First-principles data

Task: estimate the optPBE-vdW result for the (001) surface of Mn3Co2 (C2/c) (11.7 Å film) (remark: doubtful).
Answer: magnetic moment 0.58 μB/atom

Q: What does AM05 give for Sc substituting for Zr (14-fold site) in Zr3GeN (Cmcm) (1 in 18) (remark: doubtful: it includes the strain energy of another functional's geometry)?
A: The substitution energy is 0.16 eV.

Task: estimate the r2SCAN meta-GGA result for a neutral $\mathrm{v_{In}}$ center (next to 8 In and 4 Sc) in intermetallic Sc$_2$In$_3$ (P4/m) (30-atom supercell).
Answer: DOS within ~0.4 eV of E$_F$ 0.624 states/eV per atom

Task: estimate the DFT (PBEsol) result for potassium sodium oxide (KNaO) (Cmmm).
Answer: ΔE$_{mix}$ vs. P42/mnm K$_2$O and P42/mnm Na$_2$O 13.39 meV per atom

Task: estimate the DFT-LDA result for the (001) surface of scheelite-type CaMoO4 (I41/a) (5.7 Å film).
Answer: computed min. direct gap 3.511 eV
Experiment gives bulk CaMoO4 (tetragonal scheelite, I41/a) a band gap of 3.79 eV (powder, UV-vis diffuse reflectance).

Q: What does PET-OMat-S (machine-learned potential) give for iron cobalt silicide (FeCo$_4$Si$_3$) (Cmmm)?
A: The Hill-averaged shear modulus G$_H$ is 97.46 GPa, the Hill Young's modulus E$_H$ is 251.3 GPa, the highest Γ-point phonon frequency of the simulation cell is 442.3 1/cm, the ν$_H$ is 0.289, the longitudinal wave speed c$_L$ in a polycrystal is 6.717 km/s and the transverse acoustic velocity v$_T$ in polycrystalline form is 3.658 km/s.

Task: estimate the HSE06 hybrid DFT result for a neutral $\mathrm{H_{i}}$ center in intermetallic Hf$_6$PtAl$_2$ (P$\bar{6}$2m) (27-atom supercell).
Answer: DOS within ~0.4 eV of E$_F$ 0.532 states/eV per atom

Q: What does r2SCAN meta-GGA give for intermetallic Pd$_3$Ag$_5$ (Cmmm)?
A: The a-axis length is 7.908 Å, the unit cell dimension b is 8.133 Å and the lattice constant c is 4.055 Å.

Task: estimate the EAM (force field) result for the (10$\bar{1}$0) face of intermetallic Ta$_2$Ni$_3$Al (P6$_3$/mmc) (film thickness 4.2 Å).
Answer: surface energy γ 2.12 J m⁻²

Task: estimate the DFT-LDA result for a $\mathrm{As_{S}}$ center (site 1 of 4) in ordered In$_{0.75}$Ga$_{0.25}$Se$_{0.5}$S$_{0.5}$ (Pm) (site fraction 1/8) (remark: doubtful: it includes the strain energy of another functional's geometry).
Answer: substitution energy 1.73 eV

Task: estimate the PBE0-1/3+SOC result for a $\mathrm{Sn_{C}}$ center in Si$_4$CGe$_3$ (Pmm2) (site fraction 1/4).
Answer: computed widest DOS gap near the Fermi level E$_F$ 1.495 eV and computed HOMO-LUMO gap 1.495 eV

Q: What does DFT (PBEsol) give for Mg substituting for Bi (12-fold site) in In5Sn2Bi5 (C2/m) (1 in 15)?
A: The DOS within ~0.4 eV of E$_F$ is 0.511 states/eV per atom.